Calculated properties

| Formula | Symmetry | System | Method | Remark | Result | measured |
|---|---|---|---|---|---|---|
| SiPH6F | - | sheet | LDA | doubtful | electron affinity 2.59 eV | - |
| tetragonal PbTiO3 | P4mm | +0.8% uniaxial strain along [110] | PBEsol | - | static dielectric constant 100.2 | unstrained PbTiO3 (P4mm): static permittivity = 200 (ceramic, approximate) |
| MgCd2SeTe2 | Cm | - | HSE06@PBE | - | calculated band gap 1.83 eV | - |
| MgCo6Ga6 | P6/mmm, No. 191 | - | SevenNet-l3i5 (machine-learned potential) | - | bulk modulus 145 GPa | - |
| LaLuO3 | P-3m1 | at 6 GPa | AM05 | - | calculated band gap 3.04 eV | LaLuO3 (perovskite, Pnma) at ambient pressure: optical gap = 5.6 eV |
| MnCrF4 | Cmmm, No. 65 | - | PBEsol | - | density 4.051 g/cm³; mean distance to the nearest neighbour 2.023 Å; lattice constant a 6.642 Å; lattice constant b 6.719 Å; lattice constant c 3.361 Å; mean distance from the Cr site to its 6 nearest neighbours 2.071 Å | - |
| LuYO3 | P3m1, No. 156 | - | PBE | doubtful | calculated smallest direct gap 4.262 eV | - |
| RuCu | Pm-3m, No. 221 | - | PET-OMat-S (machine-learned potential) | - | formation energy 0.44 eV per atom | - |
| FeCo3PtNi3 | P4mm, No. 99 | +1% uniaxial strain along [001] | PBE | - | volume 11.7 Å³ per atom | - |
| kyanite (Al2SiO5) | - | at 4.5 GPa | PBEsol+D3 | - | mean electron effective mass 0.41 electron masses | - |
| Sr2HfTiO6 | P4/mmm | -1.5% biaxial strain in the (001) plane | PBEsol | - | energy relative to the unstrained cell 7.988 meV/atom; mean in-plane stress, positive in tension -6.650 GPa | - |
| InBP2 | R3m, No. 160 | +2.4% biaxial strain in the (0001) plane | PET-MAD-S 1.6 (machine-learned potential) | - | volume 18.8 Å³ per atom | - |
| HfSi6C7 | R3m, No. 160 | - | PBE | - | mean electron effective mass 0.98 electron masses | - |
| ordered Ga0.25In0.75N | P3m1, No. 156 | +1.8% shear strain between [11-20] and [0001] | PBEsol | - | energy relative to the unstrained cell 0.745 meV/atom; shear stress 0.925 GPa | - |
| EuRh2SiP | I4/mmm, No. 139 | - | PBE+U | - | largest spin moment on one atom 6.650 μB | - |
| ordered Sn0.0625Ge0.1875Si0.75 | R3m, No. 160 | - | HSEsol | - | calculated smallest direct gap 0.983 eV | - |
| In2PSb | R3m | on the lattice of In2PAs | r2SCAN | - | density of states at the Fermi level 0.007 states/eV per atom | - |
| CuS | P6_3mc, No. 186 | - | PBEsol | - | elastic constant C13 83.03 GPa; elastic constant C33 165.7 GPa; elastic constant C44 20.98 GPa | - |
| GeC5 | P3m1 | +1.2% biaxial strain in the (0001) plane | LDA | - | hole mass (harmonic mean over directions) 0.459 m_e; energy relative to the unstrained cell 5.007 meV/atom; mean in-plane stress, positive in tension 8.827 GPa | - |
| CaCuP | P6_3/mmc, No. 194 | +1.5% biaxial strain in the (0001) plane | r2SCAN | - | strain normal to the (0001) plane -1.063 % | - |
| CrTaSe2Te2 | P-6m2, No. 187 | - | LDA | not the ground state | density of states within about 0.2 eV of the Fermi level 0.807 states/eV per atom; spin polarisation near the Fermi level 34.66 %; largest spin moment on one atom 2.228 μB | - |
| ZrTaC | P3m1 | - | SevenNet-l3i5 (machine-learned potential) | doubtful: the cell is unstable against strain in DFT | shear modulus (Hill average) 73.77 GPa; Young's modulus (Hill average) 194.6 GPa; elastic constant C11 303.2 GPa; elastic constant C12 114.9 GPa; elastic constant C13 120.2 GPa; elastic constant C33 292.2 GPa | - |
| BaFe2SnO6 | P4/mmm | at 1.5 GPa | LDA+U | - | density of states within about 0.2 eV of the Fermi level 0.287 states/eV per atom; spin polarisation near the Fermi level 61.54 %; largest spin moment on one atom 3.776 μB | - |
| SrZrO3 | R3m | - | SevenNet-l3i5+D3(BJ) (machine-learned potential) | - | volume 14.6 Å³ per atom | SrZrO3 (Pnma): volume = 13.79 Å³/atom (diffraction) |
| 6H-SiC | P63mc | - | PBEsol | - | density 3.221 g/cm³; mean distance to the nearest neighbour 1.885 Å; lattice constant a 3.079 Å; lattice constant c 15.11 Å; shortest distance from Si to another atom 1.884 Å | density = 3.21 g/cm³ (6H, 300 K), a = 3.073, c = 15.07 Å (α, hexagonal) |
| Rb3RuF6 | I4/mmm, No. 139 | - | PBE+U | - | largest spin moment on one atom 0.828 μB | - |
| ordered InP0.8Sb0.2 | Imm2, No. 44 | - | PET-MAD-S 1.6 (machine-learned potential) | - | formation energy -0.32 eV per atom | - |
| ordered In0.5Ga0.5P0.5As0.5 | Pmm2, No. 25 | +1.5% biaxial strain in the (001) plane | LDA | - | volume 23.8 Å³ per atom | - |
| NbTiSi4 | C2/m, No. 12 | on the lattice of ZrTiSi4 | LDA | - | density of states within about 0.4 eV of the Fermi level 0.427 states/eV per atom | - |
| GeSi2O6 | C2, No. 5 | +1.5% uniaxial strain along [010] | LDA | - | volume 12.2 Å³ per atom | - |
| SnSe | P6_3/mmc, No. 194 | - | LDA | - | transverse speed of sound in a polycrystal 1.982 km/s; elastic Debye temperature 223.3 K | SnSe (Pnma): transverse speed of sound = 1.25 km/s (ultrasonic pulse echo); SnSe (orthorhombic Pnma): Debye temperature = 206 K (single crystal, calorimetric, heat capacity) |
| Y2AgO4 | I4/mmm, No. 139 | - | PBEsol | - | lattice constant a 3.996 Å; lattice constant c 11.42 Å; density 6.369 g/cm³; mean distance to the nearest neighbour 2.155 Å | - |